Computed values

Experimentally, NiSi2 (Fm-3m) has a volume of 13.17 Å³/atom (diffraction).
Q: What does HSE06 give for CaF2-type NiSi2?
A: The average volume per atom is 13.0 Å^3/atom.

Q: What does PBEsol give for SrLaZn2Si2 (space group P-3m1)?
A: The average volume per atom is 22.4 Å^3/atom.

Q: What does MACE-MPA-0 (machine-learned potential) give for Ti2AlRh (space group P4/mmm) (remark: doubtful: it relaxed to a cell whose proportions differ from the given one's by over 8%)?
A: The average volume per atom is 15.3 Å^3/atom.

Task: estimate the r2SCAN result for Ga3BP4 (space group P-4m2) ((001)-plane biaxial strain: +1.5%).
Answer: average volume per atom 18.3 Å^3/atom

Task: estimate the PBEsol result for ordered Sc0.5Al0.5N (space group P3m1) ((0001)-plane biaxial strain: -0.8%).
Answer: average volume per atom 12.2 Å^3/atom

Q: What does r2SCAN give for CaHgO2 (space group R-3m)?
A: The average volume per atom is 17.5 Å^3/atom.

Experiment gives PtBi2 (Pa-3) a volume of 25.08 Å³/atom (diffraction).
Task: estimate the r2SCAN result for pyrite-type PtBi2.
Answer: average volume per atom 25.8 Å^3/atom

Q: What does r2SCAN give for KCu4P3 (space group R-3m)?
A: The average volume per atom is 17.3 Å^3/atom.

Task: estimate the LDA result for ZrNiGe2 (space group P4/nmm).
Answer: average volume per atom 15.5 Å^3/atom

Task: estimate the PET-OMAD-S (machine-learned potential) result for stannite Cu2HgSiTe4 (space group I-42m).
Answer: average volume per atom 27.5 Å^3/atom

Task: estimate the r2SCAN result for ordered LiIn0.5Ga0.5Se0.5Te1.5 (space group P1) (at 6 GPa).
Answer: average volume per atom 22.5 Å^3/atom

Q: What does r2SCAN give for Zr4NiCo (space group I422)?
A: The average volume per atom is 18.2 Å^3/atom.

Q: What does PBEsol give for Cd3Zn3SeTe5 (space group P3m1) (at 1.5 GPa)?
A: The average volume per atom is 29.1 Å^3/atom.

Task: estimate the PET-OMat-S (machine-learned potential) result for TaMo2CN2 (space group Cm).
Answer: average volume per atom 10.5 Å^3/atom

Task: estimate the PBEsol+D3(BJ) result for BS (space group P-3m1).
Answer: average volume per atom 13.1 Å^3/atom

Task: estimate the PBEsol result for Li2HfZn3 (space group P4/mmm).
Answer: average volume per atom 15.0 Å^3/atom

Task: estimate the PET-OMAD-S+D3(BJ) (machine-learned potential) result for PtSnS4 (space group C2/m).
Answer: average volume per atom 19.1 Å^3/atom

In the lab, TaNi2 (I4/mmm) shows a volume of 13.23 Å³/atom (diffraction).
Task: estimate the LDA result for TaNi2 (space group P6/mmm).
Answer: average volume per atom 12.3 Å^3/atom

Task: estimate the SevenNet-0 (machine-learned potential) result for SbSO (space group I4/mmm).
Answer: average volume per atom 17.6 Å^3/atom

Q: What does r2SCAN give for YBiO4 (space group I4_1/amd)?
A: The average volume per atom is 15.5 Å^3/atom.

Q: What does SevenNet-l3i5 (machine-learned potential) give for LaTiPt2Zn (space group I-4m2)?
A: The average volume per atom is 20.0 Å^3/atom.

Task: estimate the PBEsol result for ordered Sr0.5Ca0.5O (space group I4_1/amd) (+3% [110] uniaxial strain).
Answer: average volume per atom 15.5 Å^3/atom

Q: What does HSE12s give for GaB3As2PSb (space group Cm)?
A: The average volume per atom is 16.2 Å^3/atom.

Task: estimate the optB88-vdW result for Cd3ZnSeTe3 (space group R3m) (-1.5% biaxial strain in the (10-10) plane).
Answer: average volume per atom 32.8 Å^3/atom